Computed values

cubic Mn3Co20B6 [Fm-3m] | r2SCAN | maximum local magnetic moment: 3.47 μB | saturation magnetisation μ_0M_s: 1.54 T | absolute spin polarisation at the Fermi level: 36 % | energy change from FM to the most stable non-FM ordering: 26 meV per magnetic atom; vs expt.: Mn3Co20B6 (alloy, Fm-3m): saturation moment per atom 0.6931 μB (6 K, SQUID magnetometry)
monoclinic Ca2PtIrO6 [C2/m] | r2SCAN | maximum local magnetic moment: 0.44 μB | saturation magnetisation μ_0M_s: 0.00 T | energy change from FM to the most stable non-FM ordering: -13 meV per magnetic atom
tetragonal WBe8Sn3Si4As16 [I-4] | r2SCAN (remark: the magnetic order is undecided) | maximum local magnetic moment: 1.13 μB | saturation magnetisation μ_0M_s: 0.04 T | energy change from FM to the most stable non-FM ordering: -5 meV per magnetic atom
orthorhombic Y2Al3 [Fdd2] | r2SCAN | maximum local magnetic moment: 0.03 μB | saturation magnetisation μ_0M_s: 0.02 T | absolute spin polarisation at the Fermi level: 13 %
rhombohedral Gd15AcBi16O48 [R3] | r2SCAN (remark: the magnetic order is undecided) | maximum local magnetic moment: 6.85 μB | saturation magnetisation μ_0M_s: 0.06 T | energy change from FM to the most stable non-FM ordering: -3 meV per magnetic atom
La6TaO12 [P-1] | PBE0 (remark: the magnetic order is undecided) | maximum local magnetic moment: 0.48 μB | saturation magnetisation μ_0M_s: 0.04 T | energy change from FM to the most stable non-FM ordering: 0.0 meV per magnetic atom
Hg7Cd8TaTe8Se8 [P1] | r2SCAN+rVV10 (remark: the magnetic order is undecided) | maximum local magnetic moment: 0.97 μB | saturation magnetisation μ_0M_s: 0.00 T | absolute spin polarisation at the Fermi level: 0.00 % | energy change from FM to the most stable non-FM ordering: -3 meV per magnetic atom
cubic MnAuSn [F-43m] | r2SCAN | maximum local magnetic moment: 4.25 μB | saturation magnetisation μ_0M_s: 0.77 T | absolute spin polarisation at the Fermi level: 25 % | energy change from FM to the most stable non-FM ordering: 114 meV per magnetic atom; vs expt.: ordered moment 3.8 μB (for Mn), saturation moment per atom 1.267 μB (saturation magnetisation)